Within DFT (PBEsol), tetragonal LiZrPdGa [I-4m2] is found to have a volume per atom of 15.3 Å3/atom. Within DFT (PBEsol), MgCdZn4Te6 [P3m1] is found to have a Debye temperature (elastic) of 198.5 K. CuPt-ordered InAlP2 [R3m] was studied in PET-OMat-S (machine-learned potential), where its average κL at room temperature equals 33.48 W m⁻¹ K⁻¹, its κL (⊥ c, 300 K) equals 37.23 W m⁻¹ K⁻¹, its c-axis lattice thermal conductivity at room temperature equals 25.99 W m⁻¹ K⁻¹ and its mean κ_lat of the monoisotopic crystal at room temperature equals 33.61 W m⁻¹ K⁻¹. Within HSE06 hybrid DFT, tetragonal Rh5Cu [P4/mmm] (at 16 GPa) is found to have a calculated VBM–CBM gap of 0.00 eV. Within DFT (PBEsol), monoclinic ordered Hf0.5Zr0.5GeO4 [Cm] (constrained to the HfTiGe2O8 lattice) is found to have a lowest zone-centre optic mode frequency (negative when imaginary) of 83.50 cm^-1. Within DFT (PBEsol), Hf4ZnGeC2 [P-6m2] is found to have a volume per atom of 15.8 Å3/atom. Within r2SCAN+D3(BJ), tetragonal RuGa2 [P4/mmm] is found to have a volume per atom of 16.5 Å3/atom. Within r2SCAN+D3(BJ), rhombohedral ordered Hf0.25Zr0.75Cl2 [R3m] is found to have a volume per atom of 21.3 Å3/atom. orthorhombic Ba2CoO3 [Immm] was studied in HSE06 hybrid DFT, where its E_form equals -2.19 eV/atom. Within mBEEF, tetragonal MgYScPd2 [I-4m2] (remark: doubtful: it includes the strain energy of another functional's geometry) is found to have an E_form of -0.75 eV/atom. B2 PdAl [Pm-3m] (-1.2% (001) biaxial strain) was studied in r2SCAN meta-GGA (remark: doubtful: the k-mesh, or the interpolation on it, may be too coarse; without LO-TO splitting), where its highest phonon wavenumber at q = 0 (without LO–TO splitting) equals 243 cm^-1. Within MACE-MPA-0 (machine-learned potential), gamma-cesium lead iodide (under biaxial strain of +1% in the (001) plane, other dimensions fixed) is found to have a lowest zone-centre optic mode frequency (negative when imaginary) of 13.85 cm^-1. When SbO2 (phase not stated) is measured, the optical gap is 2.95 eV (UV spectroscopy). beta-antimony tetroxide was studied in BEEF-vdW, where its calculated VBM–CBM gap equals 2.12 eV. Within DD-r2SCANH, tetragonal Ba2LuO3Br [P4/nmm] is found to have a calculated direct band gap of 5.976 eV. monoclinic Bi3SbO2Te4 [Cm] was studied in DFT (PBEsol), where its electron effective mass m* equals 0.18 m_0. trigonal ordered Mg0.5Cd0.25Hg0.25Te [P3m1] (-1% (0001) biaxial strain) was studied in HSE06 hybrid DFT, where its lowest zone-centre optic mode frequency (negative when imaginary) equals 23.07 cm^-1. ZrPt2S2Te4 [P3m1] (+0.75% biaxial strain in the (0001) plane) was studied in HSE06 hybrid DFT, where its D(E) averaged from about 0.2 eV below to about 0.2 eV above EF equals 0.264 states/eV per atom. Within r2SCAN+D3(BJ), trigonal HfZr2Se6 [P-31m] is found to have an E_form of -1.57 eV/atom. Ti3Ge [Pm-3m] was studied in DFT (PBEsol) (remark: without LO-TO splitting), where its highest phonon wavenumber at q = 0 (without LO–TO splitting) equals 245 cm^-1. Within vdW-DF2, tetragonal PtCo3Al4 [P4/mmm] is found to have a volume per atom of 13.3 Å3/atom. Within r2SCAN meta-GGA, rhombohedral SnB2TiO6 [R-3] (+0.8% (11-20) biaxial strain) (remark: without LO-TO splitting) is found to have a highest phonon wavenumber at q = 0 (without LO–TO splitting) of 1218 cm^-1. Within r2SCAN meta-GGA, tetragonal Ag2Zn5Al [I4/mmm] is found to have a ρph(300 K) in the ab plane of 8.088 μΩ·cm, a phonon-induced electrical resistivity in the c direction at room temperature of 8.426 μΩ·cm, an electron-phonon coupling constant λ of 0.499 and a conduction-electron mean free path at room temperature of 11.46 nm. Within HSE06 hybrid DFT, monoclinic ordered BeHg0.5Zn0.5S2 [Cm] (constrained to the Be2HgZnSe4 lattice) is found to have an average nearest-neighbour interatomic distance of 2.283 Å and an average distance from the S site to its 4 nearest neighbors of 2.412 Å. Experiment gives unstrained CeO2 (Fm-3m) a volume of 13.19 Å³/atom (295 K, diffraction). Within LAK, ceria (CeO2) [Fm-3m] (-1% biaxial strain in the (001) plane) is found to have a volume per atom of 13.6 Å3/atom.